First-principles data

DFT (r2SCAN) run on trigonal Li13 Sn5 in P-3m1, -1.6% uniaxial strain along [1-100] finished: volume = 17.8 Å^3/atom; vs experiment: unstrained Li13 Sn5 (P-3m1): volume 18.20 Å³/atom (diffraction)
rev-vdW-DF2 run on hexagonal In2 S1 Se1 in P-6m2, -1% biaxial strain in the (0001) plane finished: hole effective mass (harmonic mean over directions) = 0.186 m_0, energy difference ΔE with respect to the unstrained lattice = 1.431 meV per atom, mean biaxial stress (tension positive) = -0.807 GPa
DFT (PBEsol) run on Mo3Cr3Ge2 in R32 finished: N(E) within ~0.2 eV of E_F = 0.684 states/eV per atom
PET-OMAD-S+D3(BJ) (machine-learned potential) run on W2MoSi6 in C222 finished: lowest optical phonon frequency at Γ (imaginary shown as negative) = 151.4 cm⁻¹
DFT (PBEsol) run on rhombohedral C4 Ge3 Si7 in R3m, at 3 GPa finished: unit-cell parameter a = 3.002 Å, c = 73.37 Å, mass density = 4.024 g/cm^3, mean nearest-neighbour (NN) spacing = 2.048 Å
DFT (PBE) run on orthorhombic As1 Nb2 P1 in Imm2, +1% biaxial strain in the (001) plane finished: unit-cell parameter a = 3.418 Å, unit-cell parameter b = 3.463 Å, c = 11.48 Å, mass density = 7.128 g/cm^3, mean nearest-neighbour (NN) spacing = 2.575 Å, minimum first-shell distance around As = 2.626 Å
DFT (PBEsol) run on orthorhombic O6 Pb2 Sc1 Ta1 in Amm2, +3.6% biaxial strain in the (010) plane finished: unit-cell parameter a = 8.377 Å, unit-cell parameter b = 5.635 Å, c = 6.049 Å, mass density = 8.565 g/cm^3, mean nearest-neighbour (NN) spacing = 2.042 Å, minimum first-shell distance around Sc = 2.003 Å
MACE-MPA-0+D3(BJ) (machine-learned potential) run on trigonal Au3 Cs1 Se2 in P-3m1, -2.25% biaxial strain in the (10-10) plane finished: volume = 29.0 Å^3/atom; vs experiment: unstrained Au3 Cs1 Se2 (P-3m1): volume 29.64 Å³/atom (diffraction)
hybrid DFT (HSE06) run on cubic F3 Mg1 Rb1 in Pm-3m finished: computed E_g = 10.13 eV
DFT (PBEsol) run on NbMoSe3Te, sheet (remark: doubtful) finished: work function = 5.49 eV
DFT (PBEsol) run on delta-WN, at 4 GPa finished: lowest optical phonon frequency at Γ (imaginary shown as negative) = 482.0 cm⁻¹
DFT (PBE) run on trigonal Al1 Li6 Pb5 in P3m1, on the lattice of Li6In5Al finished: computed E_g = 0.00 eV
AM05 run on cubic Fe2 Ge1 Mn1 in Fm-3m (remark: not the ground state; doubtful: it includes the strain energy of another functional's geometry) finished: formation enthalpy = -0.13 eV/atom
DFT (PBEsol) run on tetragonal O2 W1 in I41/amd finished: N(E) within ~0.2 eV of E_F = 0.281 states/eV per atom
WC run on cubic P1 Sc1 in Fm-3m, on the lattice of PrP finished: N(E) within ~0.2 eV of E_F = 0.119 states/eV per atom
WC run on cubic Fe2 Re1 Si1 in Fm-3m finished: N(E) within ~0.2 eV of E_F = 0.741 states/eV per atom, average v_F = 2.919 10⁵ m/s, degree of spin polarisation around E_F = 64.47 %, maximum spin magnetic moment on a single atom = 1.199 Bohr magnetons
mBJ run on MgZnSc4O8 in F-43m, on the lattice of MgZnIn4O8 finished: computed direct gap E_g,dir = 5.006 eV
DFT (PBEsol) run on orthorhombic Hf3 N2 Zr1 in Amm2, +2.4% uniaxial strain along [001] finished: distance from Hf to its farthest first-shell neighbor = 2.265 Å, average lateral strain = -0.495 %
PET-MAD-S 1.6 (machine-learned potential) run on orthorhombic Nb3 P4 Ta1 in Pmm2 (remark: without LO-TO splitting) finished: ω_max(Γ) = 414 cm⁻¹
DFT (PBE) run on monoclinic Mo1 Se4 Sn1 Te4 W2 in Cm, +1% biaxial strain in the (100) plane finished: computed E_g = 0.00 eV
DFT (PBEsol) run on monoclinic Cd2 N4 W1 Zn1 in Pc, +1.5% biaxial strain in the (001) plane, other dimensions held finished: hole effective mass (harmonic mean over directions) = 1.253 m_0, energy difference ΔE with respect to the unstrained lattice = 5.643 meV per atom, mean biaxial stress (tension positive) = 4.337 GPa
rev-vdW-DF2 run on hexagonal Ge1 Sn1 in P63mc finished: isotropic shear modulus μ (Hill approximation) = 27.37 GPa, Young's modulus (Voigt–Reuss–Hill average) = 67.96 GPa, C11 = 84.10 GPa, C12 = 28.13 GPa, C13 = 17.87 GPa, C33 = 98.60 GPa
LAK run on hexagonal P1 S1 Ti1 W1 in P-6m2 finished: N(E) within ~0.2 eV of E_F = 0.588 states/eV per atom
MACE-MPA-0 (machine-learned potential) run on hexagonal Ag2 Y1 in P6/mmm (remark: without LO-TO splitting) finished: ω_max(Γ) = 158 cm⁻¹